Simulation summary

- monoclinic TaNbO5 (P21/m, monoclinic), -4.5% biaxial strain in the (001) plane: DFT-PBEsol lattice constant a 3.724 Å, unit-cell parameter b 3.659 Å, c-axis lattice parameter 13.46 Å, mass per unit volume 6.409 g/cm3, mean nearest-neighbour distance 1.892 Å, smallest first-neighbour distance of oxygen 1.870 Å
- cubic LiCaAgAl (F-43m, cubic), at 7.5 GPa: PET-OMAD-S (machine-learned potential) lowest q = 0 optical phonon frequency ν_opt (minus sign if imaginary) 148.8 cm-1
- InGa7Se7S (P3m1), +1.5% shear strain between [1-100] and [0001]: HSE06@PBE calculated band-gap energy 1.61 eV
- 1T-PtSe2 (P-3m1): optB88-vdW (remark: doubtful: it relaxed to a cell whose proportions differ from the given one's by over 8%) lowest q = 0 optical phonon frequency ν_opt (minus sign if imaginary) 161.6 cm-1
- trigonal LaLuSc2O6 (P-3m1, trigonal), +1% biaxial strain in the (0001) plane, other dimensions held: LAK hole eff. mass (directional harmonic avg.) 2.038 m0
- HfSn3S4Se4, nanosheet: DFT-PBE lattice constant a 3.761 Å, unit-cell parameter b 13.11 Å, mean nearest-neighbour distance 2.632 Å, height difference Δz between the highest and lowest atoms 3.317 Å
- monoclinic AlNbO4 (C2/m, monoclinic), +1.2% uniaxial strain along [100]: DFT-PBEsol volume 11.8 A^3/atom
- cubic MnS2 (Fd-3m, cubic): DFT-PBE volume 18.5 A^3/atom [experiment: MnS2 (Pa-3): volume = 18.76 Å³/atom (diffraction)]
- rhombohedral MgIrAs2 (R3m, rhombohedral): DFT-PBE electronic density of states near the Fermi level (within about 0.2 eV) 0.535 states/eV per atom, avg. Fermi velocity v_F 4.734 10⁵ m/s
- trigonal CsVMo2O8 (P-3m1, trigonal): WC (remark: doubtful: it includes the strain energy of another functional's geometry) enthalpy of formation -2.16 eV/atom
- tetragonal Ca2CoReO6 (I4/m, tetragonal): PBE+U (remark: doubtful) largest on-site spin moment 2.594 Bohr magnetons
- hexagonal Zr2SnO3 (P-6m2, hexagonal): MACE-MPA-0 (machine-learned potential) (remark: doubtful: it relaxed to a cell whose proportions differ from the given one's by over 8%) lowest q = 0 optical phonon frequency ν_opt (minus sign if imaginary) -56.99 cm-1
- tetragonal HfS2 (I41/amd, tetragonal): SevenNet-l3i5 (machine-learned potential) (remark: without LO-TO splitting) highest Γ-point phonon frequency 322 cm-1 [experiment: HfS2 (1T, P-3m1): highest zone-centre phonon = 337.4 cm⁻¹ (single crystal, 300 K, Raman scattering)]
- orthorhombic CsB3C5 (Amm2, orthorhombic): DFT-r2SCAN electronic density of states near the Fermi level (within about 0.2 eV) 0.170 states/eV per atom
- Co5Ge2Si3 (P4/mmm), at 2 GPa: DFT-PBEsol electronic density of states near the Fermi level (within about 0.2 eV) 0.627 states/eV per atom, DOS spin polarization near E_F -25.78 %, largest on-site spin moment 0.546 Bohr magnetons
- monoclinic ZrMo3N4 (P2/m, monoclinic): PET-MAD-S 1.6 (machine-learned potential) lowest q = 0 optical phonon frequency ν_opt (minus sign if imaginary) -240.4 cm-1
- monoclinic ordered GaP0.5Sb0.25As0.25 (Cm, monoclinic), -2.4% biaxial strain in the (001) plane: DFT-PBEsol (remark: doubtful: the gap is so narrow that the bands may be crossed or inverted) calculated smallest direct gap 0.052 eV
- monoclinic PdIrGeSi (Pm, monoclinic): DFT-r2SCAN (remark: doubtful: it includes the strain energy of another functional's geometry) enthalpy of formation -0.54 eV/atom
- rock-salt ZrN (Fm-3m): DFT-PBE (remark: without LO-TO splitting) highest Γ-point phonon frequency 477 cm-1
- L12 NbCo3 (Pm-3m), -2% biaxial strain in the (001) plane: DFT-PBE mass per unit volume 9.567 g/cm3, mean nearest-neighbour distance 2.515 Å, smallest first-neighbour distance of cobalt 2.515 Å, longest Co–X distance (X = first-shell neighbor) 2.566 Å, out-of-plane strain ε_⊥ for the (001) orientation 1.936 %
- cubic LaZn (Pm-3m, cubic): PBE+rVV10L volume 26.1 A^3/atom [experiment: volume = 26.37 Å³/atom (diffraction)]
- hexagonal Ti3Ir3GeSi2 (P-6, hexagonal): revPBE calculated band-gap energy 0.00 eV
- Mg6PdSb (Amm2): PET-OMat-S (machine-learned potential) lowest q = 0 optical phonon frequency ν_opt (minus sign if imaginary) 45.13 cm-1
- trigonal ordered Ge0.375Si0.625 (P3m1, trigonal): GFN1-xTB (tight binding) volume 22.8 A^3/atom